Calculations on Co1 Fe1 Ge4 Mn2 Y2 in C222, orthorhombic with LAK (remark: doubtful: it includes the strain energy of another functional's geometry) yield an energy of mixing from YMnFeGe2 and YMnCoGe2 in the I-4m2 structure of -2.225 meV/atom.
With r2SCAN, we obtain for Pb1 S2 Sn1 in P-3m1, trigonal a density of states within about 0.4 eV of the Fermi level of 0.073 states/eV per atom and a highest zone-centre vibration of the computed cell of 231.1 cm⁻¹.
Calculations on O4 Pt1 Ru1 in Cmmm, orthorhombic (+2.4% isotropic strain within the (001) plane) with HISS (remark: doubtful: the run may have ended in a false, metastable or unconverged electronic or spin state; without LO-TO splitting) yield a highest zone-center phonon of 789 cm⁻¹.
Calculations on KLiSnS2 in C2/m with PET-MAD-S 1.6+D3(BJ) (machine-learned potential) (remark: without LO-TO splitting) yield a highest zone-center phonon of 465 cm⁻¹.
Calculations on B2 Mn2 Si1 in Cmmm, orthorhombic with r2SCAN yield a calculated band gap of 0.00 eV.
Calculations on In3 Te4 in R-3m, rhombohedral (+1.5% [1-100] uniaxial strain) with r2SCAN+D3(BJ) yield a density of states within about 0.2 eV of the Fermi level of 0.205 states/eV per atom, an energy relative to the unstrained cell of 1.223 meV/atom and a uniaxial stress, positive in tension of 0.803 GPa.
Calculations on SiTe2 in Ibam with MACE-MPA-0+D3(BJ) (machine-learned potential) (remark: doubtful: it relaxed to a cell whose proportions differ from the given one's by over 8%) yield a volume of 31.2 Å³ per atom.
With HISS, we obtain for Mg3ZnO2S2 in Pmm2 (remark: doubtful) a hole mass (harmonic mean over directions) of 0.543 m_e.
With PET-OMAD-S (machine-learned potential), we obtain for K1 Rh1 S2 in P-3m1, trigonal a formation energy of -0.82 eV per atom.
Calculations on Sb2Se3 in P-3m1 with rVV10 yield a volume of 28.9 Å³ per atom. Measurements on Sb2Se3 (Pnma) find a volume of 27.09 Å³/atom (diffraction).
Calculations on Co1 Ir1 Mn1 Pb1 in F-43m, cubic (pressurized to 12 GPa) with HSE06 yield a calculated band gap of 0.00 eV.
With PBEsol, we obtain for wurtzite GaN in P6₃mc, hexagonal (uniaxially strained by +2.4% along [1-100], zero transverse strain) an energy relative to the unstrained cell of 6.710 meV/atom and a uniaxial stress, positive in tension of 7.918 GPa.
With rigid-ion Morse (force field), we obtain for Ge1 O6 Sn1 Ti1 in P312, trigonal a volume of 10.6 Å³ per atom.
Calculations on Mg1 Se1 in R3m, rhombohedral (-0.8% [1-100] uniaxial strain) with r2SCAN yield an energy relative to the unstrained cell of 0.304 meV/atom and a uniaxial stress, positive in tension of -0.392 GPa.
Calculations on Al2 As1 Ga1 P2 in I-4m2, tetragonal (+1.5% isotropic strain within the (001) plane) with PBEsol+D3(BJ) yield a volume of 21.1 Å³ per atom.
Calculations on Mo3Mn in Cmmm with LDA yield a density of states within about 0.2 eV of the Fermi level of 0.866 states/eV per atom, a mean Fermi velocity of 4.261 10⁵ m/s, a spin polarisation near the Fermi level of 27.73 % and a largest spin moment on one atom of 1.761 μB.